We ran r²SCAN on La7Ir3 (space group P63mc) and found that its cell volume per atom is 29.5 A^3/atom.
We ran GGA-PBEsol on AuAg3In (space group #160) ((0001) biaxial strain, ε = +0.75%) and found that its cell volume per atom is 18.0 A^3/atom.
When YSc2Ga2N5 (space group #44) (uniaxial strain ε = -1.6% along [001]) is calculated with LDA, the cell volume per atom is 10.9 A^3/atom.
When Ru2Co3Si10 (space group #166) is calculated with GGA-PBE, the cell volume per atom is 13.7 A^3/atom.
When YAl2 (space group #227) is calculated with r²SCAN, the cell volume per atom is 20.2 A^3/atom.
We ran GGA-PBEsol on ordered Ba0.5Sr0.5WO4 (space group #82) ((001) biaxial strain, ε = +1.5%) and found that its cell volume per atom is 15.7 A^3/atom.
When hexagonal La2O3 is calculated with GGA-PBEsol, the cell volume per atom is 16.1 A^3/atom. Experimentally, La2O3 (Ia-3) has a volume of 18.62 Å³/atom (diffraction).
We ran GGA-PBEsol on cotunnite-type CaH2 (space group #62) and found that its cell volume per atom is 11.4 A^3/atom. In experiments on it, the volume is 12.25 Å³/atom (150 K, diffraction).
We ran GGA-PBEsol on TiCoSi4 (space group #22) (under 20 GPa pressure) and found that its cell volume per atom is 11.5 A^3/atom.
We ran MACE-MPA-0 (machine-learned potential) on ordered Ge0.5Sn0.5O2 (space group #113) and found that its cell volume per atom is 11.1 A^3/atom.
We ran EAM (force field) on AuCuPd (space group #10) (remark: doubtful: it relaxed to a cell whose proportions differ from the given one's by over 8%) and found that its cell volume per atom is 14.7 A^3/atom.
We ran GGA-PBE on TiNbSi4 (space group #22) (uniaxial strain ε = +1.6% along [100]) and found that its cell volume per atom is 14.6 A^3/atom.
We ran PET-OMat-S (machine-learned potential) on ordered Mg0.5Zn0.5Ni (space group #225) and found that its cell volume per atom is 12.8 A^3/atom.
We ran GGA-PBEsol on ordered Sn0.125Ge0.75Si0.125 (space group #160) ((11-20) biaxial strain, ε = +2%) and found that its cell volume per atom is 24.6 A^3/atom.
We ran SevenNet-l3i5 (machine-learned potential) on YScGaN3 (space group #156) ((0001) biaxial strain, ε = -3.6%) and found that its cell volume per atom is 11.5 A^3/atom.
When GaInAsSb (space group P3m1) is calculated with LDA, the cell volume per atom is 27.6 A^3/atom.
When CaCuO2 (space group P4/mmm) is calculated with SCAN, the cell volume per atom is 11.6 A^3/atom.
When NbMnCoAl (space group #216) is calculated with GGA-PBE, the cell volume per atom is 13.1 A^3/atom.
When Sr2BiNbO6 (space group #38) is calculated with r²SCAN, the cell volume per atom is 23.0 A^3/atom.
When ordered Ti2In0.5Al0.5P (space group #187) is calculated with GGA-PBE, the cell volume per atom is 17.6 A^3/atom.
We ran rev-vdW-DF2 on TlBiMo2O6 (space group #25) and found that its cell volume per atom is 13.1 A^3/atom.
When PdCuSn8 (space group #21) (uniaxial strain ε = +1.2% along [100]) is calculated with MACE-MPA-0 (machine-learned potential), the cell volume per atom is 24.7 A^3/atom.
When FeF3 (space group Pm-3m) (+1.6% biaxial strain in the (001) plane) is calculated with r²SCAN, the cell volume per atom is 14.8 A^3/atom. Experiment gives unstrained FeF3 (R-3c) a volume of 12.98 Å³/atom (diffraction).
We ran GGA-PBEsol on CaTl2Si2 (space group #99) ((110) biaxial strain, ε = +0.5%) and found that its cell volume per atom is 28.7 A^3/atom.
When ScAlBN3 (space group P-3m1) is calculated with rVV10, the cell volume per atom is 13.4 A^3/atom.
We ran PET-MAD-S 1.6 (machine-learned potential) on zinc-blende GaP (space group F-43m) and found that its cell volume per atom is 20.2 A^3/atom. As measured, it has a volume of 20.24 Å³/atom (diffraction).
When ZrTaNb4N6 (space group #12) (under 5 GPa pressure) is calculated with GGA-PBEsol, the cell volume per atom is 10.6 A^3/atom.
When MgCdZn2S4 (space group P3m1) (-1.5% uniaxial strain along [0001]) is calculated with MACE-MPA-0 (machine-learned potential), the cell volume per atom is 22.3 A^3/atom.
When ordered Sn0.125Si0.875 (space group #156) is calculated with GFN1-xTB (tight binding), the cell volume per atom is 23.1 A^3/atom.
We ran PBE+D3(BJ) on AuInNCl (space group #160) and found that its cell volume per atom is 17.6 A^3/atom.
When w-AlN is calculated with GGA-PBE, the cell volume per atom is 10.6 A^3/atom. In experiments on it, the volume is 10.43 Å³/atom (diffraction).
We ran optB88-vdW on TiNbN2 (space group #187) and found that its cell volume per atom is 10.5 A^3/atom.